DFT results

BaFeLaO4 (No. 107) by PBEsol (remark: doubtful) → volume 13.9 A^3/atom
ClSi2 (No. 166) by r²SCAN+rVV10 → volume 23.1 A^3/atom
AlIn2 (No. 123) by SCAN → volume 23.6 A^3/atom
GaHfPt (No. 187) by r²SCAN+SOC → volume 17.0 A^3/atom
GeMg2O5Zn2 (No. 160) by PBEsol → volume 12.6 A^3/atom
As2BiH3Sr3Zn3 (No. 146), external pressure of 10 GPa by PBEsol → volume 16.4 A^3/atom
Al5BiP3Sb (No. 160) by HSE06 → volume 24.2 A^3/atom
c-BN, uniaxially strained by -1% along [001] by LDA → volume 5.7 A^3/atom [observed: unstrained BN (F-43m): volume 5.91 Å³/atom (diffraction)]
AuSn (No. 10) by r²SCAN → volume 21.8 A^3/atom [observed: AuSn (P63/mmc): volume 22.35 Å³/atom (diffraction)]
BaZrN2 (P4/nmm) by GAM → volume 18.8 A^3/atom
CGa2Hf6 (No. 123) by r²SCAN-L → volume 18.6 A^3/atom
BiCuS4Ti (No. 74) by HSE06 → volume 21.0 A^3/atom
Au2CaMg (No. 123) by PBEsol → volume 20.1 A^3/atom
infinite-layer LaNiO2 by HSEsol (remark: doubtful) → volume 12.8 A^3/atom
AsBiO6Sr (No. 149) by r²SCAN → volume 14.2 A^3/atom
Cd2HgSe2Te (No. 8) by r²SCAN → volume 31.0 A^3/atom
AuCoNa2O4 (No. 8) by PBEsol (remark: doubtful: it relaxed to a cell whose proportions differ from the given one's by over 8%) → volume 14.0 A^3/atom
CuMg3Zn2 (No. 65) by r²SCAN → volume 16.5 A^3/atom
Ga2S3 (No. 12) by rVV10 → volume 23.2 A^3/atom [observed: Ga2S3 (Cc): volume 21.34 Å³/atom (294 K, diffraction)]
AlLuS6Y2 (No. 146) by PBEsol → volume 22.0 A^3/atom
PtZn2Al (P4/mmm) by BEEF-vdW → volume 14.9 A^3/atom
Li3Pd4Sc (No. 229) by LDA → volume 13.4 A^3/atom
ordered Zn0.5Cd0.5S0.5Se0.5 (No. 8), external pressure of 0.5 GPa by r²SCAN → volume 23.8 A^3/atom
AlGe2MgY (No. 156) by HSE06 → volume 21.8 A^3/atom
cinnabar (HgS) (No. 154), +1.6% equibiaxial strain in (11-20) by HSE06+D3(BJ) → volume 23.5 A^3/atom [observed: unstrained HgS (P3221): volume 23.55 Å³/atom (diffraction)]
Na2ThCl6 (P-31m) by PET-OMat-S+D3(BJ) (machine-learned potential) → volume 28.2 A^3/atom
MgMoO4 (No. 15) by r²SCAN+rVV10 → volume 11.6 A^3/atom [observed: MgMoO4 (C2/m): volume 13.23 Å³/atom (293 K, diffraction)]
CsK4F5 (C2/m) by PBEsol → volume 20.2 A^3/atom
Be2Hg5Te7 (No. 160) by PET-OMat-S (machine-learned potential) → volume 32.8 A^3/atom
ordered Mg1.5Cd1.5Pt2Au (No. 139) by r²SCAN → volume 16.9 A^3/atom
MoNTi (No. 123) by SCAN+rVV10 → volume 11.9 A^3/atom
ordered Cd0.5Hg0.5S (No. 115) by r²SCAN → volume 25.8 A^3/atom